| compound | symmetry | functional | remark | result | observed |
|---|---|---|---|---|---|
| YSc(BO3)2 | R-3 | r2SCAN | - | electronic permittivity 3.39; ionic permittivity 9.40; refractive index 1.84; birefringence 0.086; reflectance below the gap 0.088; electronic polarisability 11.6 Å³ per formula unit | - |
| monoclinic NaScGe2O6 | C2/c | r2SCAN | - | electronic permittivity 3.26; ionic permittivity 6.08; refractive index 1.81; birefringence 0.031; reflectance below the gap 0.083; electronic polarisability 12.7 Å³ per formula unit | - |
| hexagonal lithium chloride (LiCl) | P63mc | HSE06 | - | electronic permittivity 2.37; refractive index 1.54; birefringence 0.008; reflectance below the gap 0.045; electronic polarisability 3.06 Å³ per formula unit | LiCl (Fm-3m): electronic permittivity 2.68, refractive index 1.662 (at 589 nm, 298 K) |
| MgGeIrO6 | P-31c | r2SCAN and HSE06 | - | electronic permittivity 7.06; ionic permittivity 11.2; refractive index 2.66; birefringence 0.626; reflectance below the gap 0.205; electronic polarisability 15.3 Å³ per formula unit | - |
| BaAl2O4 | P6322 | r2SCAN | - | electronic permittivity 2.86; ionic permittivity 9.74; refractive index 1.69; birefringence 0.010; reflectance below the gap 0.066; electronic polarisability 9.52 Å³ per formula unit | BaAl2O4 (P63): refractive index 1.683 (at 589 nm) |
| rhombohedral InAl(BO3)2 | R-3 | HSE06 | - | electronic permittivity 3.19; refractive index 1.79; birefringence 0.087; reflectance below the gap 0.080; electronic polarisability 9.20 Å³ per formula unit | - |
| orthorhombic BaRu2O6 | Pbam | r2SCAN and HSE06 | - | electronic permittivity 9.88; ionic permittivity 33.7; refractive index 3.14; birefringence 0.828; reflectance below the gap 0.267; electronic polarisability 20.7 Å³ per formula unit | - |
| tetragonal NaAgF4 | I4/mcm | HSE06 | - | electronic permittivity 2.52; refractive index 1.59; birefringence 0.064; reflectance below the gap 0.052; electronic polarisability 6.36 Å³ per formula unit | - |
| monoclinic Ga2Se2S | Cc | r2SCAN | - | electronic permittivity 6.25; ionic permittivity 3.72; refractive index 2.50; birefringence 0.069; reflectance below the gap 0.184; electronic polarisability 18.5 Å³ per formula unit | - |
| cubic zinc chromite (ZnCr2O4) | Fd-3m | r2SCAN+U and HSE06 | - | electronic permittivity 4.38; ionic permittivity 4.81; refractive index 2.09; birefringence 0.000; reflectance below the gap 0.125; electronic polarisability 9.14 Å³ per formula unit | - |
| LiSrNiF6 | P-31c | r2SCAN+U and PBEsol+U | - | electronic permittivity 2.53; ionic permittivity 5.33; refractive index 1.59; birefringence 0.014; reflectance below the gap 0.052; electronic polarisability 9.60 Å³ per formula unit | - |
| BeCN2 | Cm | r2SCAN and r2SCAN+rVV10 | - | electronic permittivity 4.09; ionic permittivity 2.21; refractive index 2.02; birefringence 0.610; reflectance below the gap 0.114; electronic polarisability 4.30 Å³ per formula unit | - |
| KNaS2O7 | P-1 | r2SCAN | - | electronic permittivity 2.25; ionic permittivity 3.79; refractive index 1.50; birefringence 0.048; reflectance below the gap 0.040; electronic polarisability 10.7 Å³ per formula unit | - |
| Sn3BrF5 | P21/c | HSE06 | - | electronic permittivity 3.76; refractive index 1.94; birefringence 0.041; reflectance below the gap 0.102; electronic polarisability 20.1 Å³ per formula unit | - |
| tetragonal KAgO | I4/mmm | r2SCAN | - | electronic permittivity 3.65; ionic permittivity 2.22; refractive index 1.91; birefringence 0.228; reflectance below the gap 0.098; electronic polarisability 7.38 Å³ per formula unit | - |
| tetragonal lanthanum oxyselenide (La2O2Se) | I4/mmm | r2SCAN | - | electronic permittivity 5.55; ionic permittivity 19.4; refractive index 2.36; birefringence 0.133; reflectance below the gap 0.163; electronic polarisability 14.9 Å³ per formula unit | - |
| monoclinic SrGaWO5 | C2/c | r2SCAN+U and HSE06 | has imaginary modes | electronic permittivity 4.88; refractive index 2.21; birefringence 0.634; reflectance below the gap 0.142; electronic polarisability 14.7 Å³ per formula unit; highest polar longitudinal frequency 808 cm-1 | - |
| monoclinic CoVS3 | P21/m | r2SCAN+rVV10 and HSE06 | - | electronic permittivity 13.3; ionic permittivity 2.83; refractive index 3.65; birefringence 0.547; reflectance below the gap 0.325; electronic polarisability 14.8 Å³ per formula unit | - |
| triclinic Pb3FeF9·H2O | P-1 | HSE06 | - | electronic permittivity 2.97; refractive index 1.72; birefringence 0.019; reflectance below the gap 0.071; electronic polarisability 20.3 Å³ per formula unit | - |
| red zinc diphosphide | - | r2SCAN | - | electronic permittivity 9.04; ionic permittivity 0.90; refractive index 3.01; birefringence 0.116; reflectance below the gap 0.251; electronic polarisability 10.2 Å³ per formula unit | refractive index 3.115 (single crystal, at 632.8 nm, along c, 293 K) |
| rhombohedral holmium oxide fluoride (HoOF) | R-3m | HSE06 | - | electronic permittivity 3.11; refractive index 1.76; birefringence 0.053; reflectance below the gap 0.077; electronic polarisability 3.78 Å³ per formula unit | HoOF (orthorhombic): refractive index 1.8 (at 589 nm) |
| orthorhombic MgHgSe2 | Pmn21 | r2SCAN and r2SCAN+rVV10 | - | electronic permittivity 6.69; ionic permittivity 5.43; refractive index 2.59; birefringence 0.121; reflectance below the gap 0.196; electronic polarisability 17.2 Å³ per formula unit | - |
| rhombohedral CaHfN2 | R-3m | HSE06 | - | electronic permittivity 7.17; refractive index 2.68; birefringence 0.235; reflectance below the gap 0.208; electronic polarisability 8.35 Å³ per formula unit | - |
| BaSrInNbO6 | F-43m | r2SCAN | has imaginary modes | electronic permittivity 4.39; refractive index 2.09; birefringence 0.000; reflectance below the gap 0.125; electronic polarisability 17.7 Å³ per formula unit; highest polar longitudinal frequency 747 cm-1 | - |